Task: estimate the r2SCAN meta-GGA result for HgAs2 (space group P63/mmc).
Answer: calculated min. direct gap 1.21 eV

Q: What does r2SCAN meta-GGA give for NaCl-type ScSb?
A: The volume per atom is 25.4 Å^3/atom.
Experimentally, it has a volume of 25.05 Å³/atom (diffraction).

Q: What does G0W0@r2SCAN give for Sn2Sb2Te5 (space group P-3m1)?
A: The Nv*K* (holes, G_0W_0) is 7.3, the minimum directional hole effective mass (G₀W₀) is 0.23 mₑ, the G0W0 hole effective mass along the heaviest direction is 2.69 mₑ, the assured hole complexity factor (G0W0) is 7.3 and the assured m*_DOS,h (G₀W₀) is 1.22 mₑ.

Task: estimate the r2SCAN meta-GGA result for the (21-31) surface of Ca4PdO6 (space group R-3c).
Answer: surface energy γ 1.30 J m-2